Nb5C2 (C2/c), (110) surface, 10.0 Å film by DFT-HSE06 => mean density of states in a window of roughly ±0.2 eV centred on E_F 0.393 states/eV per atom
SrCuMnSe3 (P21/m), neutral Mn-on-Cu antisite, 24-atom cell by DFT-r2SCAN => mean density of states in a window of roughly ±0.4 eV centred on E_F 0.409 states/eV per atom, spin polarisation of the electronic states near the Fermi level 91.79 %, net spin magnetization integrated over the cell 22 μB, maximum site-projected spin moment 4.286 μB
S₂Zr (R3̄m), 2D sheet, 1 layer by r²SCAN+D3(BJ) => m_e* 0.53 mₑ
Al₃Cu₂Hf₃Rh (P31m) by DFT-r2SCAN => mean density of states in a window of roughly ±0.4 eV centred on E_F 0.575 states/eV per atom
Cd4ZnS4Se (R3m) by DFT-PBEsol => cell volume per atom 24 A^3/atom
Zr3NO (R-3), neutral Zr interstitial, 30-atom cell by DFT-PBEsol => mean density of states in a window of roughly ±0.4 eV centred on E_F 0.446 states/eV per atom
AgBiCl₆Fr₂ (Fm3̄m) by r²SCAN+D4 => calculated widest gap in the density of states around E_F 2.225 eV, calculated energy separation between the highest filled and lowest empty states 2.225 eV
BiCs₂F₆ (101̄0) (P3̄m1), 22.4 Å film by HISS => WF 5.6 eV
O₃SrTi (R3m) by DFT-PBEsol => cell volume per atom 12 A^3/atom [experiment: O3SrTi (Pm-3m): volume 11.91 Å³/atom (diffraction)]
Au₂BaGaMg (100) (I4̄m2), 6.6 Å film by vdW-DF-C09 (remark: doubtful) => mean density of states in a window of roughly ±0.2 eV centred on E_F 0.444 states/eV per atom
SSe₇Sn₃Ta (P3m1), yttrium at the tantalum position (Y_{Ta}), 1 in 4 by r²SCAN+D3(BJ) => a-axis length 3.764 angstrom, c-axis lattice parameter 24.68 angstrom, average of the 6 shortest interatomic distances from the doping site 2.795 angstrom, ΔV/V (per-atom volumes) 1.825 %
Li₂O₃Zr (100) (Cmmm), 4.2 Å film by DFT-PBEsol => conduction band minimum below the vacuum level 1.4 eV
AsI₆MnTl (112̄0) (P312), 11.0 Å film by DFT-PBEsol => valence band maximum below the vacuum level 5.4 eV
AgY₅Zn₂ (Fmmm), calcium at the yttrium position (Ca_{Y}) (15-fold site), 1 in 20 by DFT-r2SCAN => ΔE_sub 0.3 eV
O₈Si₃Ti (Pmmm), neutral silicon-site vacancy (V_{Si}) (site 1 of 3), 36-atom cell, from the pure elements by DFT-PBEsol => formation enthalpy 13.9 eV
CuInSn (101) (P4₂/mmc), 3.6 Å film by vdW-DF-cx => WF 4.0 eV
A15 Cr₃Ir, magnesium at the iridium position (Mg_{Ir}), 12.5% Mg by r²SCAN-L => mean density of states in a window of roughly ±0.4 eV centred on E_F 1.307 states/eV per atom
Ag₃KS₂Se₂Zr (Cmm2) by B3LYP (remark: doubtful: it relaxed to a cell whose proportions differ from the given one's by over 8%) => calculated energy gap 2.5 eV
La₃NiRh₂Sn₃ (P6̄2m) by PET-OMat-S (machine-learned potential) => cell volume per atom 23 A^3/atom
Bi₂Ca₂SSr₂ (I4/mmm) by DFT (LDA) (remark: doubtful: it includes the strain energy of another functional's geometry) => formation energy from the elements -1.4 eV/atom
Al₅As₂InSb₄ (P3m1), silicon at the antimony position (Si_{Sb}) (site 3 of 4), 1 in 12 by AM05 (remark: doubtful: it includes the strain energy of another functional's geometry) => ΔE_sub 0.8 eV
scheelite-type BiF₄Li (001), 8.4 Å film by DFT-HSE06 => calculated direct gap E_g,dir 5.975 eV
wurtzite SeZn, chromium at the zinc position (Cr_{Zn}), 1 in 18 by DFT-HSE06 (remark: doubtful) => calculated widest gap in the density of states around E_F 1.701 eV, calculated energy separation between the highest filled and lowest empty states 1.701 eV [experiment: undoped SeZn (wurtzite, P63mc): band gap 2.8 eV (300 K, direct)]
Y2Sc4O9 (Cm) by r²SCAN+SOC => calculated widest gap in the density of states around E_F 4.144 eV, calculated energy separation between the highest filled and lowest empty states 4.144 eV
Ta2Co3Sn, (10-10) film, about 13 Å thick (on the ordered crystal's own axes), with Ni for the outermost Co by DFT-PBEsol => WF 4.6 eV
SiTa₃V₂ (Cmmm) by DFT-PBEsol => cell volume per atom 15 A^3/atom
Br₃KTl₂ (010) (Immm), 16.4 Å film by DFT-PBEsol => specific surface energy 0.1 J/m^2
AgCo₂Sn₄ (101̄1) (R3̄m), 3.6 Å film by DFT-HSE06 (remark: doubtful) => mean density of states in a window of roughly ±0.2 eV centred on E_F 0.444 states/eV per atom
fergusonite O₄TaY (C2/c), arsenic at the oxygen position (As_{O}) (3-fold site), 1 in 16 by PBEsol+SOC => net spin magnetization integrated over the cell 0.996 μB, maximum absolute m_orb over all atomic sites 0.002 μB
Mn2Pd3AgAu5 (Cm) by DFT-r2SCAN => formation energy from the elements -0.3 eV/atom
Cu₄NaO₁₂Te₂Tl₃ (C2/m), silver at the copper position (Ag_{Cu}), 1 in 8 by DFT-HSE06 (remark: not the ground state) => calculated widest gap in the density of states around E_F 1.925 eV, calculated energy separation between the highest filled and lowest empty states 1.925 eV, maximum site-projected spin moment 0.741 μB
Ga₈MgNi₆ (101̄1) (R3̄), 11.2 Å film by r²SCAN-L => calculated energy gap 0.0 eV